With HSE06, we obtain for PdP2O6 in No. 53 ([100] axis strained uniaxially by +3%) a lattice constant a of 12.82 Å, a lattice constant b of 4.616 Å, a lattice constant c of 4.319 Å, a density of 3.436 g/cm³, a mean distance to the nearest neighbour of 1.572 Å and a shortest distance from O to its first shell of neighbours of 1.492 Å. Experiment gives PdP2O6 (Pmna) a = 12.472, b = 4.571, c = 4.233 Å (diffraction, on the paper's own axes).
With HSE06, we obtain for RbCuO in No. 63 a calculated band gap of 2.42 eV.
Calculations on InAl2PAs2 in No. 71 (constrained to the GaAl2PAs2 lattice) with HSE06 yield a calculated band gap of 0.00 eV.
Calculations on Pb5C2Ge2Sn in No. 160 with HSE06 yield a calculated band gap of 0.00 eV.
Calculations on TiSiTaC3 in No. 44 with HSE06 yield a density of states within about 0.2 eV of the Fermi level of 0.192 states/eV per atom.
Calculations on Y2Pt3CuAl2 in P3m1 with PBEsol yield an elastic constant C33 of 171.6 GPa, an elastic constant C44 of 50.87 GPa, a Poisson's ratio (Hill average) of 0.327, a longitudinal speed of sound in a polycrystal of 4.358 km/s, a transverse speed of sound in a polycrystal of 2.209 km/s and an elastic Debye temperature of 281.3 K.
Calculations on ScInSe2 in No. 194 (ε_biax = -1% in the (0001) plane) with B1WC yield a volume of 23.9 Å³ per atom.
Calculations on ordered Sc0.5Al0.5N in No. 115 (biaxially strained by +2% in the (001) plane, cell otherwise fixed) with PBEsol yield an energy relative to the unstrained cell of 10.35 meV/atom and a mean in-plane stress, positive in tension of 6.684 GPa.
Calculations on W2TaB2 in No. 127 with PBEsol yield a volume of 11.7 Å³ per atom.
With PET-OMat-S+D3(BJ) (machine-learned potential), we obtain for KAsS2 in No. 164 a bulk modulus of 50 GPa.
With PBEsol, we obtain for Ti2CSn in No. 166 a volume of 14.7 Å³ per atom.
With PBEsol, we obtain for Sc6ZnGeN8 in No. 111 a volume of 13.5 Å³ per atom.
Calculations on Ti3N in P6322 with MACE-MPA-0 (machine-learned potential) yield a formation energy of -0.99 eV per atom.
With PBE0, we obtain for NaAlO2 in No. 194 (constrained to the AgAlO2 lattice) a calculated band gap of 3.99 eV.
Calculations on ordered In0.75Ga0.25N in No. 121 (biaxially strained by +3% in the (001) plane, cell otherwise fixed) with PET-MAD-S 1.6 (machine-learned potential) yield an energy relative to the unstrained cell of 24.57 meV/atom and a mean in-plane stress, positive in tension of 8.558 GPa.
Calculations on CsK2Tl3I6 in No. 8 with SG4 yield an electron effective mass of 0.37 electron masses.